N3 Ta2 Zr1 in #187 by PBEsol -> calculated band gap 0.00 eV
La2 Li1 O6 Ru1 in #14, -0.75% uniaxial strain parallel to [010] by PBE (remark: not the ground state) -> calculated band gap 0.39 eV
Al2 Ba1 in #227 by r2SCAN -> calculated band gap 0.00 eV
zirconium orthogermanate (ZrGeO$_4$) in #4 by r²SCANh -> calculated band gap 4.78 eV
magnesium dihydride (MgH$_2$) in #62 by GLLB-SC -> calculated band gap 4.29 eV
lithium metaplumbate (Li$_2$PbO$_3$) in #15 by HSE06 -> calculated band gap 2.37 eV
Ge1 Li6 S8 W1 in #111 by PBEsol (remark: doubtful: the gap is so narrow that the bands may be crossed or inverted) -> calculated band gap 0.02 eV
Ga2PAs in P3m1, -3% biaxial strain in the (10-10) plane, other dimensions held by GW (G0W0 from PBE) -> calculated band gap 1.44 eV [experimental value: unstrained GaP0.5As0.5 (alloy, F-43m): band gap 2.05 eV]
TlGaPAs in Pmm2 by HSE06 (remark: doubtful: the step to a band edge, which was taken from another method's bands, may not hold here) -> calculated band gap 0.00 eV
As4 Mo3 Nb1 in #6, +1% biaxial strain parallel to (001) by PBEsol -> calculated band gap 0.00 eV
S1 Se1 W1 in #164, +2.4% uniaxial strain parallel to [1$\bar{1}$00] by PBE0 -> calculated band gap 1.90 eV [experimental value: S1 Se1 W1 (P3m1): optical gap 1.84 eV (film, 1 layer, photoluminescence band centre)]
Ge1 Pb2 S3 in #164, biaxially strained by +2.4% in the (0001) plane, cell otherwise fixed by PBEsol (remark: doubtful: the gap is so narrow that the bands may be crossed or inverted) -> calculated band gap 0.06 eV
Ge1 O3 Ti1 in #221 by HSEsol -> calculated band gap 3.12 eV
ordered Mg$_{0.625}$Zn$_{0.375}$Se in #160 by PBE+D3(BJ) -> calculated band gap 0.16 eV
ordered W$_{0.5}$Mo$_{0.5}$SSe in #187, biaxially strained by -4.5% in the (0001) plane, cell otherwise fixed by HSE06@PBE -> calculated band gap 1.23 eV [experimental value: W0.5Mo0.5SSe (alloy, P63/mmc): optical gap 1.74 eV (nanostructure, UV-Vis absorbance)]
Ba2 Nb1 O6 Sc1 in #123, biaxially strained by +4.5% in the (001) plane, cell otherwise fixed by LDA -> calculated band gap 0.48 eV
Ge1 Si1 Ti1 W1 in #25 by LDA -> calculated band gap 0.00 eV
cubic pyrochlore yttrium digermanate, +2.4% uniaxial strain parallel to [111] by HSE06@PBE -> calculated band gap 4.89 eV
antimony(III) oxide fluoride (SbOF) in #14 by PBEsol -> calculated band gap 2.89 eV
GaAlN2 in Pmc21, -3% uniaxial strain along [010] by GW (G0W0 from PBE) -> calculated band gap 4.36 eV
Mo2 Re1 Te8 Ti1 in #187, at 3 gigapascals by LDA -> calculated band gap 0.00 eV
Fe2 O14 P4 Sr1 in #2, NM calculation by PBEsol -> calculated band gap 0.00 eV
BaHfS3 in P63/mmc by r2SCAN -> calculated band gap 0.48 eV
ordered Sc$_{0.8}$In$_{0.2}$N in #12, +2% uniaxial strain parallel to [100] by PBE -> calculated band gap 0.68 eV
yuanjiangite (AuSn), at 1 gigapascals by revTPSS -> calculated band gap 0.00 eV [experimental value: AuSn (B8_1, P63/mmc) at ambient pressure: band gap 0 eV (a metal, no gap)]
TlCl in Pm-3m by GW (G0W0 from PBE) -> calculated band gap 3.21 eV [experimental value: band gap 3.2 eV (single crystal, luminescence excitation spectra)]
tin(II) oxide (SnO) in #31, +2% uniaxial strain parallel to [001] by GW (G0W0 from PBE) -> calculated band gap 2.03 eV [experimental value: unstrained SnO (P4/nmm): band gap 0.7 eV (indirect, approximate)]
Nb1 O5 V1 in #8 by mBJ -> calculated band gap 2.60 eV
Ba1 O6 Pb1 Ti2 in #38 by GW (G0W0 from PBE) -> calculated band gap 3.60 eV
ordered GaSe$_{0.5}$S$_{0.5}$ in #156 by HSE06@PBE -> calculated band gap 1.75 eV
ordered Ge$_{1.5}$Sn$_{1.5}$N$_4$ in #6 by PBE0@PBE -> calculated band gap 2.67 eV
S4 Sn1 Ti1 in #82 by HSE03 -> calculated band gap 1.64 eV